We ran DFT-PBEsol on Ga4AlSb5 in I-4m2 (remark: without LO-TO splitting) and found that its top zone-centre optical mode is 329 cm⁻¹.
We ran r2SCAN+D3(BJ)-ATM on the point defect Al_Ge in double perovskite MgLa2GeO6 (1 in 4) and found that its energy of substitution is -1.28 eV.
We ran r2SCAN+D4 on Ba2Sr2P2O in I4/mmm and found that its hole effective mass m_h* harmonically averaged over directions is 0.353 mₑ.
When CV2 in P-3m1 is calculated with DFT (r2SCAN), the volume per atom is 10.8 Å³/atom. Experiment gives CV2 (Pbcn) a volume of 10.99 Å³/atom (diffraction).
When the neutral point defect P_I in Ba2PI in No. 166 (28-atom cell, from the pure elements) is calculated with hybrid DFT (HSE06) (remark: doubtful: it includes the strain energy of another functional's geometry), the defect formation energy is 4.46 eV.
When SrPt2ZnGe(100) in No. 119 (10.8 Å film) is calculated with PET-OMAD-S (machine-learned potential), the specific surface energy is 1.00 J m⁻².
We ran HISS on La2AgSi3 in No. 187 and found that its density of states within about 0.4 eV of the Fermi energy is 0.376 states/eV per atom.
When the (100) surface of ZrPd2Cu in Pmmn (4.6 Å film) is calculated with EAM (force field), the specific surface energy is 1.76 J m⁻².
We ran PET-OMAD-S (machine-learned potential) on a neutral Ca vacancy in CaPtAs in P-6m2 (24-atom cell, from the pure elements) and found that its defect formation energy is 3.90 eV.
When IrRhCoCu in No. 156 is calculated with hybrid DFT (HSE06), the density of states within about 0.2 eV of the Fermi energy is 0.420 states/eV per atom, the spin polarisation near the Fermi level is -29.41 % and the maximum local spin moment is 2.350 μ_B.
We ran DFT-PBEsol on the neutral point defect Va_O (site 3 of 6) in Na4NiTeO6 in No. 2 (48-atom cell) and found that its total spin magnetic moment of the cell is 8 μ_B and its maximum local spin moment is 1.544 μ_B.
We ran r2SCAN+D3(BJ) on HfTaAg(101) in No. 129 (12.8 Å film) and found that its E_vac − E_F is 4.00 eV.
When PdGeS2Te in C2/m is calculated with GLLB-SC (remark: doubtful), the conduction-band effective mass is 0.35 mₑ.
When Ti2Ni3PdSi2Ge2 in No. 5 is calculated with MS-PBEl, the density of states within about 0.4 eV of the Fermi energy is 0.659 states/eV per atom.
When the point defect Cd_Mn in quadruple perovskite YMn3Al4O12 (1 in 6) is calculated with hybrid DFT (HSE06) (remark: not the ground state), the maximum local spin moment is 3.842 μ_B.
We ran DFT (r2SCAN) on the neutral point defect Va_As (8-fold site) in RbBe4As3 in No. 123 (64-atom cell) and found that its average outward relaxation of the first-neighbor shell around the defect is -0.171 Å and its displacement d_max of the most displaced host atom is 0.209 Å.
We ran DFT (r2SCAN) on ZnSeF(100) in No. 5 (10.2 Å film) and found that its VBM depth below vacuum is 5.96 eV.
We ran DFT (r2SCAN) on Pd7SnP2(110) in No. 69 (7.9 Å film) and found that its density of states within about 0.2 eV of the Fermi energy is 0.394 states/eV per atom.
When GaAl3P3Bi in No. 160 is calculated with DFT (r2SCAN), the incompressibility is 74 GPa.
We ran DFT-PBEsol on CoAu5 in No. 123 and found that its incompressibility is 179 GPa.
We ran BEEF-vdW on CaPd3Si2 in No. 44 and found that its density of states within about 0.4 eV of the Fermi energy is 0.369 states/eV per atom.
When Ba2MgCd in P4/mmm is calculated with hybrid DFT (HSE06), the density of states within about 0.4 eV of the Fermi energy is 0.809 states/eV per atom, the G_VRH is 13.31 GPa, the Young's modulus (Voigt–Reuss–Hill average) is 31.72 GPa, the highest zone-center phonon frequency of the computed cell is 154.8 cm⁻¹, the mixing energy relative to BaMg and BaCd in the Pmma structure is 5.686 meV per atom and the Poisson's ratio (Hill) is 0.192.
We ran r2SCAN+D3(BJ) on ordered KInI2.5Br0.5 in No. 1 and found that its calculated band-gap energy is 0.76 eV.
We ran HSE12 on Sc5RhGa4 in No. 123 (remark: doubtful) and found that its density of states within about 0.2 eV of the Fermi energy is 0.297 states/eV per atom.
We ran hybrid DFT (HSE06) on Sc4ZrPd5(110) in No. 123 (9.1 Å film) (remark: doubtful: it includes the strain energy of another functional's geometry) and found that its specific surface energy is 1.23 J m⁻².
We ran DFT (r2SCAN) on Ti8Co7Ir in No. 139 and found that its magnetic moment is 0.44 μB per atom.
When V5Al4(110) in No. 139 (12.2 Å film) is calculated with DFT (r2SCAN), the E_vac − E_F is 4.65 eV.
When Ca3AgGa3Sn2(10-10) in No. 189 (12.5 Å film) is calculated with DFT-PBEsol, the specific surface energy is 0.83 J m⁻².
We ran DFT-PBEsol on InCrO3 in R-3 and found that its calculated largest energy gap near the Fermi level is 0.717 eV and its calculated energy separation between the highest filled and lowest empty states is 0.717 eV.
We ran PBEsol+DMFT on the point defect Mg_Pt in Cu3Au-type VPt3 (1 in 24) and found that its largest persistent d-electron local moment in the paramagnet is 1.479 μ_B and its highest instantaneous on-site magnetic moment of the d electrons is 2.274 μ_B.
When the neutral point defect H_i in FrTl2F7 in No. 65 (30-atom cell) is calculated with r2SCAN+D4, the total spin magnetic moment of the cell is 1 μ_B and the maximum local spin moment is 0.796 μ_B.
When a two-dimensional (2D) nanosheet of magnesium iodide (MgI2) in No. 156 (4 layers) is calculated with HSE06+D3, the energy of cleavage is 0.14 J m⁻².